DFT (PBEsol) run on GaPO4 in I-4, No. 82 finished: mean atomic volume = 14.9 Å³/atom [lab value: GaPO4 (P3121): volume 12.74 Å³/atom (293 K, diffraction)]
PET-MAD-S 1.6 (machine-learned potential) run on RaGaO6I in P312, No. 149 finished: C44 = 45.44 GPa, VRH Poisson's ratio = 0.285, longitudinal wave velocity of the polycrystalline aggregate = 4.940 km/s, transverse acoustic velocity vT in polycrystalline form = 2.709 km/s, Debye temperature (elastic) = 361.5 K